Computed values

[PET-OMAD-S (machine-learned potential)] Sn3N4 (space group I-43d): shear modulus (VRH average) = 42.04 GPa, Hill Young's modulus EH = 109.9 GPa, elastic constant C11 = 117.8 GPa, elastic constant C12 = 84.01 GPa, elastic constant C44 = 76.10 GPa, ν_VRH = 0.308 [measured: Sn3N4 (γ, spinel, Fd-3m): shear modulus = 64 GPa (nanoindentation)]
[DFT-PBE] CaPbRu2O6 (space group Imm2): enthalpy of formation = -1.39 eV per atom
[DFT-PBEsol] Ir4CdAlB4 (space group C2/m): enthalpy of formation = -0.29 eV per atom
[DFT-PBE] Pb2SbVO6 (space group Amm2), +0.75% biaxial strain in the (100) plane: strain energy = 0.297 meV/atom, ⟨σ∥⟩ (tension positive) = 0.321 GPa
[DFT-PBE] In10GaPb (space group C2): DOS within ~0.4 eV of EF = 0.472 states/eV per atom
[HSE06@PBE] Sn2Ge2SeTe3 (space group Cm), +0.75% uniaxial strain along [001]: computed band gap = 0.40 eV
[DFT (LDA)] Mn6SnBi (space group P-6m2): magnetic moment = 1.48 μB per atom
[rigid-ion Morse (force field)] Mn2ZrTiO6 (space group R3), -0.75% biaxial strain in the (0001) plane: volume per atom = 11.8 Å^3/atom
[DFT-PBE] LuTaO4 (space group P2/c): ρ = 9.239 g/cc, mean distance to the closest neighbouring atom = 1.983 Å, a-axis length = 5.006 Å, lattice parameter b = 5.755 Å, unit-cell parameter c = 5.248 Å, conventional unit cell angle β = 93.29 deg [measured: a = 5.237, b = 5.424, c = 5.058 Å (M'-type fergusonite, P2/a, ceramic, P2/a setting, powder XRD, on the paper's own axes); LuTaO4 (phase not stated): density = 9.75 g/cm³]
[HSE06@PBE] InB7N8 (space group Cmm2), at 4 GPa: computed band gap = 3.83 eV
[DFT-PBE] GaAl2P3 (space group P3m1): lowest optical phonon frequency at Γ (imaginary shown as negative) = 85.76 cm^-1, ⟨ε∞⟩ = 8.918
[rVV10] Sr2SnGeF8 (space group P4mm): directional harmonic mean hole mass ⟨1/mh*⟩⁻¹ = 5.335 m₀
[DFT-PBEsol] SnGe4Te5 (space group Cm), -1.2% uniaxial strain along [100] (remark: doubtful): σ (uniaxial, tension positive) = -0.554 GPa
[DFT-PBEsol] NaSb (space group P4/mmm): computed band gap = 0.00 eV [measured: NaSb (P21/c): band gap = 0.82 eV]
[MACE-MPA-0 (machine-learned potential)] CsCl-type ScAg: volume per atom = 20.4 Å^3/atom [measured: volume = 19.86 Å³/atom (diffraction)]
[DFT (LDA)] WPtS4 (space group P-6m2), at 1.5 GPa: computed band gap = 0.00 eV
[HSE06@PBE] ZnO (space group P6_3mc): computed band gap = 2.38 eV [measured: ZnO (hexagonal): band gap = 3.3 eV (4 K, direct)]
[DFT (LDA)] CdZn (space group P-6m2): elastic constant C13 = 64.25 GPa, elastic constant C33 = 51.27 GPa, elastic constant C44 = 16.19 GPa, ν_VRH = 0.388, longitudinal wave velocity of the polycrystalline aggregate = 3.098 km s⁻¹, polycrystalline transverse sound velocity = 1.323 km s⁻¹
[PET-OMat-S (machine-learned potential)] Li2TlIn (space group F-43m): volume per atom = 22.1 Å^3/atom
[DFT (LDA)] Cu2FeSnSe4 (space group I-42m), +1% biaxial strain in the (001) plane: computed band gap = 0.00 eV [measured: Cu2FeSnSe4 (stannite, I-42m): optical gap = 1.05 eV (approximate, film grown at 350 C, UV-visible spectrophotometry)]
[optB88-vdW] CsW3Cl9 (space group P-3), -0.8% biaxial strain in the (0001) plane (remark: doubtful: the average over energy may be far from the value at the Fermi level itself, and can even change the other way): DOS within ~0.4 eV of EF = 0.397 states/eV per atom
[MACE-MPA-0 (machine-learned potential)] Ba2RuTaO6 (space group P4/mmm): shear modulus (VRH average) = 71.40 GPa, Hill Young's modulus EH = 185.8 GPa, elastic constant C11 = 269.3 GPa, elastic constant C12 = 107.8 GPa, elastic constant C13 = 116.0 GPa, elastic constant C33 = 198.7 GPa
[DFT-PBE] PbClI (space group F-43m) (remark: doubtful: the cell is unstable against strain in DFT): elastic constant C11 = 53.79 GPa, elastic constant C12 = 17.65 GPa, elastic constant C44 = -14.07 GPa
[DFT-r2SCAN] Mg2CdZnTe4 (space group P3m1): computed lowest direct band-gap energy E_dir = 1.696 eV